Formula & Space group & Case & Method & Volume [Å³ per atom] & measured \\
\hline
V₂In & No. 139 & +3% uniaxial strain parallel to [001] & TM & 16.0 & - \\
B-type scandium sesquioxide & - & - & PET-OMat-S (machine-learned potential) & 11.4 & Sc2O3 (Ia-3): volume 11.92 Å³/atom (diffraction) \\
Sn₂SiC₃ & No. 44 & - & PBEsol & 13.8 & - \\
In₆GaNAs₆ & No. 160 & - & PET-OMAD-S (machine-learned potential) & 25.8 & - \\